| compound | space group | case | functional | average volume per atom [Å^3/atom] | observed |
|---|---|---|---|---|---|
| trigonal RbTlZn2P2 | P-3m1, No. 164 | - | PET-OMat-S (machine-learned potential) | 26 | - |
| C4H9NO4Te | Pc | - | HSE06+D3 | 10 | - |
| zircon ScVO4 | - | -1.5% biaxial strain in the (110) plane | DFT (r2SCAN) | 12 | unstrained ScVO4 (I41/amd): volume = 11.72 Å³/atom (diffraction) |
| tetragonal LaCoSn6 | P4/mmm, No. 123 | - | PET-OMat-S (machine-learned potential) | 27 | - |